We ran LDA on Ge3Si [C2/m] and found that its lattice constant a is 13.04 Å, its lattice constant b is 3.933 Å, its lattice constant c is 6.806 Å, its density is 4.754 g/cm³, its mean distance to the nearest neighbour is 2.391 Å and its β of the conventional cell is 100.1 °. We ran PBEsol on ordered In0.4Ga0.6As [C2] (ε_[100] = -2.4%, uniaxial) and found that its lattice constant a is 12.68 Å, its lattice constant b is 5.895 Å, its lattice constant c is 9.057 Å, its density is 5.508 g/cm³, its mean distance to the nearest neighbour is 2.481 Å and its shortest distance from Ga to its first shell of neighbours is 2.444 Å. We ran PBEsol on WMo3Ru12 [Pmm2] and found that its lattice constant a is 4.314 Å, its lattice constant b is 5.440 Å, its lattice constant c is 9.414 Å, its density is 12.66 g/cm³, its mean distance to the nearest neighbour is 2.666 Å and its shortest distance from W to its first shell of neighbours is 2.673 Å. When TaHf2GeO8 [Pmm2] is calculated with PBEsol, the lattice constant a is 3.512 Å, the lattice constant b is 3.518 Å, the lattice constant c is 10.36 Å, the density is 9.578 g/cm³, the mean distance to the nearest neighbour is 2.005 Å and the shortest distance from O to its first shell of neighbours is 1.938 Å. We ran PBE on Pt2Si3 [P6_3/mmc] (+0.8% (0001) biaxial strain) and found that its lattice constant a is 3.970 Å, its lattice constant c is 12.04 Å, its density is 9.588 g/cm³, its mean distance to the nearest neighbour is 2.487 Å, its shortest distance from Si to its first shell of neighbours is 2.442 Å and its longest distance from Si to its first shell of neighbours is 2.667 Å. Experimentally, Pt2Si3 (P63/mmc) has a = 3.841, c = 11.924 Å (film, X-ray diffraction). When ordered Mg0.5Cd0.5Te [R3m] is calculated with PBE, the lattice constant a is 4.646 Å, the lattice constant c is 22.68 Å, the density is 4.604 g/cm³, the mean distance to the nearest neighbour is 2.831 Å and the shortest distance from Cd to another atom is 2.860 Å. We ran PBEsol on Ni2FeMn [P4/mmm] (-1% (001) biaxial strain) and found that its lattice constant a is 3.467 Å, its lattice constant c is 3.571 Å, its density is 8.829 g/cm³, its mean distance to the nearest neighbour is 2.451 Å, its shortest distance from Mn to its first shell of neighbours is 2.451 Å and its longest distance from Mn to its first shell of neighbours is 2.488 Å. We ran r2SCAN on NiAuAg6In4 [Cm] (+2% biaxial strain in the (010) plane) and found that its lattice constant a is 10.38 Å, its lattice constant b is 9.460 Å, its lattice constant c is 5.226 Å, its density is 10.13 g/cm³, its mean distance to the nearest neighbour is 2.822 Å and its shortest distance from In to its first shell of neighbours is 2.750 Å. We ran PBE on Si5Ge3 [P-43m] (-2.4% biaxial strain in the (111) plane) and found that its lattice constant a is 5.495 Å, its density is 3.589 g/cm³, its mean distance to the nearest neighbour is 2.361 Å, its shortest distance from Ge to its first shell of neighbours is 2.381 Å, its longest distance from Ge to its first shell of neighbours is 2.413 Å and its strain normal to the (111) plane is 0.952 %. When GeBiSbTe4 [Cm] is calculated with rev-vdW-DF2, the lattice constant a is 27.75 Å, the lattice constant b is 4.319 Å, the lattice constant c is 7.486 Å, the density is 6.793 g/cm³, the mean distance to the nearest neighbour is 2.993 Å and the β of the conventional cell is 95.17 °. We ran PBE on LaCu2 [P6/mmm] and found that its lattice constant a is 4.347 Å, its lattice constant c is 3.846 Å, its density is 7.018 g/cm³, its mean distance to the nearest neighbour is 2.727 Å, its shortest distance from La to its first shell of neighbours is 3.162 Å and its longest distance from La to its first shell of neighbours is 3.162 Å. As measured, it has a = 4.345, c = 3.819 Å (diffraction). When ordered Ga0.5Al1.5O3 [Cm] is calculated with r2SCAN, the lattice constant a is 11.91 Å, the lattice constant b is 2.933 Å, the lattice constant c is 5.679 Å, the density is 4.260 g/cm³, the mean distance to the nearest neighbour is 1.814 Å and the β of the conventional cell is 104.2 °.